Computed values

Crystal  Symmetry  Case  Theory  Calculated band gap [eV]  observed
V3MoS5Se3  P3m1  -  HSE06+D3(BJ)  0.0  -
PtNi4  I4/m  uniaxially strained by -4.5% along [110]  HSE06  0.0  -
corundum-type In2S3  -  +1.5% shear, axes [0001] and [1-100]  r2SCAN  1.0  unstrained In2S3 (β, I41/amd): band gap = 2.0 eV
MgWO4  Cmcm  -  HSE06  6.2  MgWO4 (wolframite, monoclinic, P2/c): band gap = 4.06 eV
Cu3VO3Te  R3m  -  LDA+U  1.8  -
Hf2N2O  I4/mmm  -  HSE06  3.0  -
Cs3SO4F  P-43m  -  HSE06  6.1  -
Hf4AuSiC2  P-6m2  on the lattice of Ta4AuSiC2  HISS  0.0  -
zinc-blende ZnS  -  +1.6% biaxial strain parallel to (110)  HSE06  3.1  unstrained ZnS (β, F-43m): band gap = 3.6 eV (0 K)
HfSSe  P3m1  at 1 GPa  HSE06+D3(BJ)  0.8  -
In2Al3GaAs4P2  Cm  -  DD-r2SCANH+SOC  1.5  -
RbAg2AuS2  C2/m  -0.8% biaxial strain parallel to (010)  HSE06  2.5  -